First-principles data

## antifluorite K2Te
PBEsol+D3 results
volume per atom: 43 A^3/atom
experiment: volume = 45.15 Å³/atom (diffraction)

## Ge2SiC in P-4m2, -3% biaxial strain in the (001) plane
PBE results
DOS near EF (about ±0.2 eV): 0.093 states/eV per atom
E_strain: 20.13 meV/atom
average of the two in-plane principal stresses (tension taken as positive): -6.535 GPa

## Ag3Rh in Pm-3m
PBE results
volume per atom: 17 A^3/atom

## ZB InP
TPSS results
electron effective mass m*: 0.05 m₀
experiment: electron mass = 0.08 m_e (cubic)

## beta-Li3N in P63/mmc
rSCAN results
electron effective mass m*: 0.36 m₀

## cubic CdTe, uniaxially strained by +1.5% along [001]
PBE0@PBE results
calculated minimum direct band gap: 2.124 eV
experiment: unstrained CdTe (F-43m): band gap = 1.47 eV (300 K)

## rock-salt PbSe in Fm-3m, pressurized to 6 GPa
B3PW91 results
calculated minimum direct band gap: 0.329 eV
experiment: PbSe (rocksalt, Fm-3m) at ambient pressure: smallest direct gap = 0.29 eV (300 K, direct)

## YB6 in Pm-3m, +4.5% biaxial strain parallel to (001), zero out-of-plane strain
PBEsol results
DOS near EF (about ±0.2 eV): 0.134 states/eV per atom
E_strain: 55.02 meV/atom
average of the two in-plane principal stresses (tension taken as positive): 18.38 GPa

## Ti2CuAl in P4/mmm
PBEsol results
lowest ω_opt(Γ) (< 0 if imaginary): 159.7 cm-1
phonon-limited basal-plane resistivity at 300 K: 24.78 μΩ·cm
phonon resistivity ρph parallel to c at T = 300 K: 43.12 μΩ·cm
total EPC strength λ: 0.343
electron MFP at 300 K: 4.954 nm

## L12 ScGa3, (111)-plane biaxial strain: -0.75%
PET-OMAD-S (machine-learned potential) results
lowest ω_opt(Γ) (< 0 if imaginary): 122.5 cm-1

## AlWCN in P3m1
LDA results
DOS near EF (about ±0.2 eV): 0.240 states/eV per atom
mean Fermi velocity ⟨vF⟩: 3.948 10⁵ m/s

## cristobalite-type BAsO4
PBEsol results
volume per atom: 12 A^3/atom
experiment: volume = 11.26 Å³/atom (diffraction)

## YAlN2 in P3m1, pressurized to 1.5 GPa
PBEsol results
a: 3.446 Å
length of lattice vector c: 5.421 Å
ρ: 4.287 g/cc
mean nearest-neighbour (NN) spacing: 1.971 Å
shortest N nearest-neighbour distance: 1.853 Å
maximum first-shell N–neighbour separation r_max: 2.047 Å

## NaTlO2 in R-3m, at 4.5 GPa
MS2 results
hole conductivity effective mass (directional harmonic mean): 1.060 m₀

## zinc-blende AlAs
PET-OMat-S (machine-learned potential) results
volume per atom: 24 A^3/atom
experiment: volume = 22.67 Å³/atom (diffraction)

## TaNbMo2 in P2/m
optB88-vdW results
enthalpy of formation: -0.1 eV per atom